DFT results

With r2SCAN+D3(BJ), we obtain for CdTiTeO6 [P312] (remark: doubtful) a hole effective mass (harmonic mean over directions) of 1.891 mₑ.
Calculations on Nb4TiN5 [Amm2] with DFT-PBEsol yield a Debye temperature (elastic) of 781.7 K.
Calculations on rhombohedral ordered In0.8Al0.2As [R3m] with PET-OMAD-S (machine-learned potential) yield a Hill shear modulus of 26.04 GPa, a modulus of elasticity (Hill average) of 67.46 GPa, a second-order elastic constant C11 of 95.20 GPa, a second-order elastic constant C12 of 36.80 GPa, a second-order elastic constant C13 of 31.75 GPa and a second-order elastic constant C33 of 103.2 GPa.
With DFT-PBEsol, we obtain for orthorhombic ordered Hf0.5Zr0.5CrMo [Imm2] a K0 of 202 GPa.
Calculations on rhombohedral AlCu3 [R-3m] with HSE12s yield a volume per atom of 13 Å³/atom.
With DFT-PBEsol, we obtain for tetragonal AlRu2SiY [I4mm] (remark: doubtful) a bulk resistivity at room temperature of 39 μΩ·cm.
Calculations on ThNI [P4/nmm] with HSE06+D3(BJ) yield a computed band gap of 3.5 eV.
Calculations on tetragonal PbTe2Zn [P-4m2] with DFT (r2SCAN) yield a volume per atom of 37 Å³/atom.
Calculations on trigonal AlAsO4 [P3_121] (ε_biax = +1.5% in the (0001) plane, all other strains zero) with DFT-PBEsol yield a computed direct band gap of 4.129 eV.
With SOGGA11, we obtain for FeSi-type RuSi [P213] (+1% uniaxial strain along [110]) a computed direct band gap of 0.288 eV. Experimentally, unstrained RuSi (P213) has a band gap of 0.26 eV (electrical transport).
Calculations on ScTiP2 [R-3m] with r2SCAN+SOC yield a DOS within ~0.2 eV of EF of 0.512 states/eV per atom and a mean Fermi speed of 4.380 10⁵ m/s.
Calculations on rhombohedral La6MoO12 [R-3] (+0.75% equibiaxial strain in (10-10)) with DFT-PBEsol yield a total energy per atom referenced to zero strain of 1.099 meV/atom and a mean in-plane stress (negative in compression) of 1.486 GPa.